1. LiReGa2 (Fm-3m): r2SCAN volume 14.0 Å³/atom
2. Li3TiSbO6 (C2): DD-r2SCANH with spin-orbit coupling calculated band gap 5.89 eV
3. Li2PtH2 (Immm): r2SCAN formation energy -0.55 eV/atom
4. CaCuI3 (C2/m): r2SCAN+rVV10 change of the mean refractive index with pressure 28.05 10⁻³ per GPa, largest stress-optic coefficient 22.7 per TPa, largest acousto-optic figure of merit for longitudinal sound 35.9 10⁻¹⁵ s³/kg, largest Brillouin figure n⁷p²/ρv 875.2 10⁻⁹ m² s/kg
5. YGeS (P4/nmm): r2SCAN formation energy -1.52 eV/atom
6. KVBr6 (C2/c): r2SCAN magnetic moment 0.00 μB/atom
7. KB2F7 (C2): HSE06 calculated band gap 10.86 eV
8. elpasolite-type K2NaGaF6: r2SCAN density 3.41 g/cm³, energy above competing phases -44 meV/atom, cohesive energy 4.18 eV/atom
9. thorium nitride chloride (R-3m): HSE06 calculated band gap 3.02 eV [measured: ThNCl (P4/nmm): band gap = 3.79 eV (UV-vis diffuse reflectance)]
10. LiTi2Zn2Al (P4/mmm): PBEsol logarithmic mean energy of the phonons that couple 19.9 meV, product of λ and the phonons' mean square energy 177 meV²
11. CsCl-type MgRh: linear response in PBEsol electron-phonon coupling λ 0.18
12. Ni2PtGe (I4/mcm): r2SCAN magnetic moment 0.00 μB/atom
13. Ga2SiO5 (P-1): PBE0 formation energy -2.29 eV/atom
14. Ba2AsI (R-3m): r2SCAN+rVV10 density-of-states mass of the electrons 1.081 mₑ, electron mass in the lightest direction 0.44 mₑ, electron mass in the heaviest direction 0.446 mₑ, electrons' distance to the next band at their edge 2.04 eV, density-of-states mass of the holes 8.422 mₑ, hole mass in the lightest direction 3.094 mₑ
15. Pb2ThO4 (P4/mmm): HSE06 formation energy -2.29 eV/atom
16. Sn12As2P7 (P3m1): r2SCAN volume 23.7 Å³/atom
17. Re3Pt (P63/mmc): PBE volume 14.9 Å³/atom
18. ZrCoP (Pnma): r2SCAN, from the Fermi surface mean plasma frequency 1.00 eV
19. rock-salt hafnium carbide: r2SCAN phonon-limited resistivity at 300 K along the best direction in r2SCAN 12.98 μΩ cm, ratio of the highest to the lowest resistivity by direction in r2SCAN 1, phonon-limited resistivity at 77 K by Ziman's formula 0.96 μΩ cm, rise of the phonon-limited resistivity with temperature at 300 K in r2SCAN 0.51 % per K, Drude lifetime of the electrons at 300 K in r2SCAN 27.9 fs, plasma energy in r2SCAN 3.67 eV
20. NbOSBr (C2/m): r2SCAN+rVV10 volume 21.2 Å³/atom
21. Al3BS6 (P1): LDA depth of absorption at 30.4 nm by TDDFT 275.1 nm, depth of absorption at 58.4 nm by TDDFT 19.6 nm, reflectance at 30.4 nm by TDDFT 0.27 %, reflectance at 58.4 nm by TDDFT 11.1 %, depth of absorption at 30.4 nm over that at 58.4 nm 14.1
22. CdSnTeO6 (P312): r2SCAN formation energy -1.42 eV/atom
23. YTiSi (P4/nmm): r2SCAN shear modulus 60.8 GPa, Young's modulus 150 GPa
24. LiVMo3O12 (P1): HSE06 calculated band gap 3.26 eV